DFT results

When Mn2VO5 [Pnma] is calculated with r2SCAN+U, the largest atomic moment is 4.17 μB, the magnetisation is 0.47 T and the lead of parallel spins over the best other order is -6 meV per magnetic atom.

We ran DFT (r2SCAN) on tetragonal yttrium scandium silicide YScSi [#139] and found that its largest atomic moment is 0.22 μB, its magnetisation is 0.14 T, its size of the spin polarisation at Fermi level is 44 % and its lead of parallel spins over the best other order is 10 meV per magnetic atom.

When orthorhombic yttrium manganese silicide YMnSi [#62] is calculated with DFT (r2SCAN), the largest atomic moment is 3.65 μB, the magnetisation is 0.00 T, the size of the spin polarisation at Fermi level is 0.00 % and the lead of parallel spins over the best other order is -119 meV per magnetic atom.

When orthorhombic barium lanthanum nickel oxide Ba<sub>2</sub>LaNi<sub>3</sub>O<sub>7</sub> [#47] is calculated with DFT (r2SCAN) (remark: the magnetic order is undecided), the largest atomic moment is 1.44 μB, the magnetisation is 0.10 T, the size of the spin polarisation at Fermi level is 26 % and the lead of parallel spins over the best other order is -11 meV per magnetic atom.

We ran r2SCAN+U on triclinic iron oxide Fe<sub>14</sub>O<sub>15</sub> [#2] and found that its largest atomic moment is 3.94 μB, its magnetisation is 0.00 T and its lead of parallel spins over the best other order is -56 meV per magnetic atom.

We ran DFT (r2SCAN) on Mg2CoNb2O8 [C2/c] (remark: the magnetic order is undecided) and found that its largest atomic moment is 2.55 μB, its magnetisation is 0.24 T and its lead of parallel spins over the best other order is 0.0 meV per magnetic atom.

We ran DFT (r2SCAN) on hexagonal hafnium manganese silicide Hf<sub>2</sub>Mn<sub>3</sub>Si [#194] (remark: the magnetic order is undecided) and found that its largest atomic moment is 2.68 μB, its magnetisation is 0.19 T, its size of the spin polarisation at Fermi level is 2 % and its lead of parallel spins over the best other order is -58 meV per magnetic atom.

We ran DFT (r2SCAN) on MgAlCrO<sub>4</sub> spinel [#74] and found that its largest atomic moment is 2.41 μB, its magnetisation is 0.00 T and its lead of parallel spins over the best other order is -23 meV per magnetic atom.

We ran r2SCAN+U+rVV10 on 3R-silver iron oxide and found that its largest atomic moment is 4.00 μB, its magnetisation is 0.00 T and its lead of parallel spins over the best other order is -12 meV per magnetic atom.

When tetragonal rubidium nickel fluoride Rb<sub>4</sub>Ni<sub>3</sub>F<sub>10</sub> [#139] is calculated with r2SCAN+U, the largest atomic moment is 1.75 μB, the magnetisation is 0.00 T and the lead of parallel spins over the best other order is -56 meV per magnetic atom.

We ran DFT (r2SCAN) on monoclinic zirconium nickel germanide ZrNi<sub>3</sub>Ge<sub>2</sub> [#12] (remark: the magnetic order is undecided) and found that its largest atomic moment is 0.24 μB, its magnetisation is 0.00 T, its size of the spin polarisation at Fermi level is 0.00 % and its lead of parallel spins over the best other order is -2 meV per magnetic atom.

We ran r2SCAN+rVV10 on cubic zirconium mercury oxide Zr<sub>3</sub>HgO [#221] (remark: the magnetic order is undecided) and found that its largest atomic moment is 0.20 μB, its magnetisation is 0.00 T, its size of the spin polarisation at Fermi level is 0.00 % and its lead of parallel spins over the best other order is -12 meV per magnetic atom.

When LuVO3 [Pnma] is calculated with DFT (r2SCAN), the largest atomic moment is 1.50 μB, the magnetisation is 0.43 T and the lead of parallel spins over the best other order is 7 meV per magnetic atom. As measured, LuVO3 (Pnma) has an ordered moment of 1.18 μB (distorted perovskite, for V, 4.2 K, neutron diffraction).

When hexagonal thulium cobalt telluride Tm<sub>6</sub>CoTe<sub>2</sub> [#189] is calculated with DFT (r2SCAN) (remark: 4f moments left out; the magnetic order is undecided), the largest atomic moment is 0.94 μB, the magnetisation is 0.08 T, the size of the spin polarisation at Fermi level is 15 % and the lead of parallel spins over the best other order is -2 meV per magnetic atom.

When CsCl-type ScMg is calculated with DFT (r2SCAN) (remark: the magnetic order is undecided), the largest atomic moment is 0.19 μB, the magnetisation is 0.00 T, the size of the spin polarisation at Fermi level is 0.00 % and the lead of parallel spins over the best other order is -1 meV per magnetic atom.

We ran DFT (r2SCAN) on tetragonal BaLaMgRuO<sub>6</sub> [#82] and found that its largest atomic moment is 1.54 μB, its magnetisation is 0.00 T and its lead of parallel spins over the best other order is -32 meV per magnetic atom.

When monoclinic HgFe<sub>2</sub>(AsO<sub>4</sub>)<sub>2</sub>(OH)<sub>2</sub> [#14] is calculated with r2SCAN+U, the largest atomic moment is 3.99 μB, the magnetisation is 0.00 T and the lead of parallel spins over the best other order is -57 meV per magnetic atom.

When orthorhombic terbium iron boride TbFeB [#62] is calculated with DFT (r2SCAN) (remark: 4f moments left out), the largest atomic moment is 1.94 μB, the magnetisation is 0.00 T, the size of the spin polarisation at Fermi level is 0.00 % and the lead of parallel spins over the best other order is -47 meV per magnetic atom.

When monoclinic LiCrGe<sub>2</sub>O<sub>6</sub> [#15] is calculated with r2SCAN+U (remark: the magnetic order is undecided), the largest atomic moment is 2.39 μB, the magnetisation is 0.31 T and the lead of parallel spins over the best other order is 0.0 meV per magnetic atom. Experiment gives LiCrGe2O6 (P21/c) an ordered moment of 2.33 μB (for Cr).

When Y2CuO4 [Cmce] is calculated with r2SCAN+U, the largest atomic moment is 0.57 μB, the magnetisation is 0.00 T and the lead of parallel spins over the best other order is -157 meV per magnetic atom.

When K2NiF4-type Ba<sub>2</sub>RuO<sub>4</sub> is calculated with vdW-DF-cx (remark: the magnetic order is undecided), the largest atomic moment is 0.46 μB, the magnetisation is 0.00 T, the size of the spin polarisation at Fermi level is 0.00 % and the lead of parallel spins over the best other order is -6 meV per magnetic atom.

When orthorhombic vanadium nickel arsenide VNiAs [#62] is calculated with DFT (r2SCAN), the largest atomic moment is 1.80 μB, the magnetisation is 0.00 T, the size of the spin polarisation at Fermi level is 0.00 % and the lead of parallel spins over the best other order is -71 meV per magnetic atom.

We ran DFT (r2SCAN) on hexagonal Zr-Co-In compound Zr<sub>3</sub>Co<sub>2</sub>In<sub>3</sub> [#189] and found that its largest atomic moment is 1.32 μB, its magnetisation is 0.00 T, its size of the spin polarisation at Fermi level is 0.00 % and its lead of parallel spins over the best other order is -96 meV per magnetic atom.

When cubic copper iridium oxide Cu<sub>3</sub>Ir<sub>4</sub>O<sub>12</sub> [#204] is calculated with DFT (r2SCAN) (remark: the magnetic order is undecided), the largest atomic moment is 0.43 μB, the magnetisation is 0.30 T, the size of the spin polarisation at Fermi level is 10 % and the lead of parallel spins over the best other order is 0.0 meV per magnetic atom.

We ran DFT (r2SCAN) on spinel Cu<sub>2</sub>GeO<sub>4</sub> [#141] and found that its largest atomic moment is 0.67 μB, its magnetisation is 0.00 T and its lead of parallel spins over the best other order is -22 meV per magnetic atom. In the lab, Cu2GeO4 (I41/amd) shows an ordered moment of 0.89 μB (for Cu, 2 K, neutron powder diffraction).

We ran DFT (r2SCAN) on monoclinic silver copper cobalt oxide Ag<sub>2</sub>CuCoO<sub>4</sub> [#10] and found that its largest atomic moment is 0.93 μB, its magnetisation is 0.00 T and its lead of parallel spins over the best other order is -5 meV per magnetic atom.

We ran r2SCAN+U on monoclinic Li<sub>4</sub>CuNi<sub>3</sub>(PO<sub>4</sub>)<sub>4</sub> [#6] and found that its largest atomic moment is 1.72 μB, its magnetisation is 0.04 T and its lead of parallel spins over the best other order is -8 meV per magnetic atom.

When ScCoRu [Imma] is calculated with DFT (r2SCAN) (remark: the magnetic order is undecided), the largest atomic moment is 1.58 μB, the magnetisation is 0.00 T, the size of the spin polarisation at Fermi level is 0.00 % and the lead of parallel spins over the best other order is -3 meV per magnetic atom.

We ran DFT (r2SCAN) on cubic europium rhodium hydride Eu<sub>2</sub>RhH<sub>6</sub> [#225] and found that its largest atomic moment is 6.78 μB, its magnetisation is 1.59 T and its size of the spin polarisation at Fermi level is 20 %.

When orthorhombic yttrium cobalt oxide Y<sub>3</sub>CoO<sub>6</sub> [#36] is calculated with r2SCAN+U, the largest atomic moment is 2.79 μB, the magnetisation is 0.35 T and the lead of parallel spins over the best other order is 1 meV per magnetic atom.

When orthorhombic Ba-Ga compound Ba<sub>3</sub>Ga<sub>4</sub> [#71] is calculated with r2SCAN+rVV10 (remark: the magnetic order is undecided), the largest atomic moment is 0.02 μB, the magnetisation is 0.02 T and the size of the spin polarisation at Fermi level is 9 %.

We ran DFT (r2SCAN) on rhombohedral lithium titanium oxide Li<sub>3</sub>Ti<sub>4</sub>O<sub>8</sub> [#166] and found that its largest atomic moment is 0.54 μB, its magnetisation is 0.00 T, its size of the spin polarisation at Fermi level is 0.00 % and its lead of parallel spins over the best other order is -14 meV per magnetic atom.